* CdHg2Zn2Te5 (cadmium mercury zinc telluride) (Cm, #8), (010) slab, thickness t = 6.6 Å: GGA-PBE ionization energy 4.94 eV
* TaNbC2 (tantalum niobium carbide) (P-6m2, #187), P atom occupying a C lattice site (next to 3 Nb and 2 Ta), 1/16 substitution: GGA-PBE lattice constant a 3.743 Å, lattice constant c 4.471 Å, mean distance from the doped site to its 5 nearest neighbours 2.355 Å, change in volume per atom 2.744 %
* Sr4As2O (I4/mmm), (100) surface, 9.7 Å film: GGA-PBE surface energy 0.64 J/m²
* Pt3Au2Cu intermetallic (C2/m, #12), (100) slab, thickness t = 12.7 Å: GGA-PBEsol density of states within about 0.2 eV of the Fermi level 0.631 states/eV per atom
* In3NPAs (P3m1, #156), (11-20) slab, thickness t = 8.0 Å: GGA-PBEsol mean distance to the nearest neighbour 2.338 Å, distance between the film's outermost nuclei 7.051 Å, shortest distance between two atoms 2.080 Å
* Lu4S5O (C2): PET-MAD-S 1.6 (machine-learned potential) volume 21.6 Å³ per atom
* Zn4SSe2Te (P3m1), neutral S interstitial, 32-atom cell, from the pure elements: PET-MAD-S 1.6+D3(BJ) (machine-learned potential) formation energy 1.34 eV
* Hf3Si3P8 (C2), neutral P vacancy (site 4 of 4), 28-atom cell: SCAN theoretical gap between filled and empty levels 0.000 eV
* LaMnRuSi2 (lanthanum manganese ruthenium silicide) (I-4m2, #119), (100) slab, thickness t = 6.1 Å: WC (remark: doubtful: it includes the strain energy of another functional's geometry) surface energy 2.08 J/m²
* La2Sc8AlInN12 (C2/m, #12): GGA-PBEsol hole mass (harmonic mean over directions) 0.490 m_e
* Zr4Pd2O (zirconium palladium oxide) (Fd-3m, #227), neutral O vacancy, pure-element reservoirs, 28-atom supercell: GGA-PBEsol formation energy 6.13 eV
* LiCd intermetallic (Fd-3m, #227), (311) slab, thickness t = 7.8 Å: PBE+D3(BJ) density of states within about 0.2 eV of the Fermi level 0.366 states/eV per atom
* tetragonal iron monotelluride (P4/nmm, #129), two-dimensional crystal, 3-layer slab: PBE+D3(BJ) work function 4.29 eV; vs lab value: FeTe (P4/nmm): work function = 4.43 eV (film, 10 layers, (001) face, UPS)
* Ga2Al3Sb5 (gallium aluminum antimonide) (Cm, #8), (11-20) slab, thickness t = 8.7 Å: r²SCAN surface energy 0.61 J/m²
* Nb2Mo2Se5Te3 (Pm, #6): PBE+D3(BJ) density of states within about 0.4 eV of the Fermi level 0.436 states/eV per atom
* In2PSb (P3m1, #156): GGA-PBEsol (remark: without LO-TO splitting) highest zone-center phonon 296 cm⁻¹
* In3ScAl2N6 (indium scandium aluminum nitride) (P31m, #157), Sn atom occupying an In lattice site, 1/9 substitution: r²SCAN substitution energy 1.17 eV
* CoTi (Pm-3m), (110) surface, 16.6 Å film: MEAM (force field) surface energy 2.78 J/m²
* In5NP3As (Imm2, #44): PET-OMat-S (machine-learned potential) lowest optical phonon at the zone centre (negative if imaginary) 45.61 cm⁻¹
* scandium(III) chloride (R-3, #148), two-dimensional crystal, 1-layer: vdW-DF-C09 ionization energy 8.00 eV
* Nb4S4TeSe3, two-dimensional crystal: GGA-PBE (remark: doubtful) work function 5.75 eV
* TiSnSe4 (titanium tin selenide) (P2/m, #10), two-dimensional crystal, 1-layer: rVV10 cleavage energy 0.40 J/m²
* roquesite (copper indium disulfide): revPBE theoretical band gap 0.00 eV; vs lab value: band gap = 1.54 eV (chalcopyrite)
* VGe2Sb (R3m, #160): GGA-PBE density of states within about 0.2 eV of the Fermi level 0.751 states/eV per atom, mean Fermi velocity 2.508 10⁵ m/s